Simulation summary

compound & symmetry & case & functional & remark & result & lab value \\
\hline
Al2Ga3Sb5 & Imm2, orthorhombic & - & DFT (r2SCAN) & doubtful: it includes the strain energy of another functional's geometry & formation energy -0.23 eV/atom & - \\
Al2V3TiC2 & P3m1, trigonal & neutral aluminum on the titanium site, 32 atoms per supercell, pure elements as reference & revPBE & doubtful: it includes the strain energy of another functional's geometry & defect formation energy 1.65 eV & - \\
ZrHfS2Se2 & P-3m1, trigonal & arsenic substitutional on selenium, on 1 of 8 sublattice sites & vdW-DF & doubtful: it includes the strain energy of another functional's geometry & substitution energy E_sub 2.11 eV & - \\
MoHfV2O8 & Cmmm, orthorhombic & - & DFT (PBE) & - & DOS within ~0.4 eV of E_F 0.476 states/eV per atom; DOS spin polarization near E_F 86.90 %; largest atomic spin magnetic moment 1.379 μB & - \\
ReMoS2Se2 & Cm, monoclinic & - & PBE+D3(BJ) & - & average layer-to-layer distance 6.213 Å & - \\
K & - & (110) thin film, thickness ≈ 11 Å, Pb substituted for the outermost K & WC & - & DOS within ~0.2 eV of E_F 1.372 states/eV per atom & - \\
byströmite (MgSb2O6) & - & - & SevenNet-l3i5 (machine-learned potential) & - & mean atomic volume 11.6 Å³ per atom & volume = 10.97 Å³/atom (diffraction) \\
MgPb4SnS6 & P2/m & - & DFT (PBE) & - & a 7.176 Å; b-axis lattice constant 4.133 Å; unit-cell parameter c 10.18 Å; ρ 6.405 g/cm3; average nearest-neighbor distance ⟨d_NN⟩ 2.841 Å; conventional unit-cell parameter β 90.20 degrees & - \\
W4Ag & I4/mmm & - & DFT (PBEsol) & without LO-TO splitting & highest-frequency Γ mode without LO–TO splitting 215 cm-1 & - \\
Zr2Ag & I4/mmm & (001) surface, 18.2 Å film & DFT (PBE) & - & average nearest-neighbor distance ⟨d_NN⟩ 3.017 Å; extent of the slab's atomic coordinates along the surface normal 15.87 Å; closest atom–atom distance 2.996 Å & - \\
Si2CGe & P3m1, trigonal & (11-20) surface, slab thickness = 8.7 Å & DFT (PBE) & - & E_vac − E_F 4.45 eV & - \\
Sn3TeSSe4 & - & sheet & DFT (PBE) & - & mixing enthalpy ΔH_mix with respect to Sn3S2Se4 and Sn3Te2Se4 in the same 2D structure 12.46 meV atom⁻¹ & - \\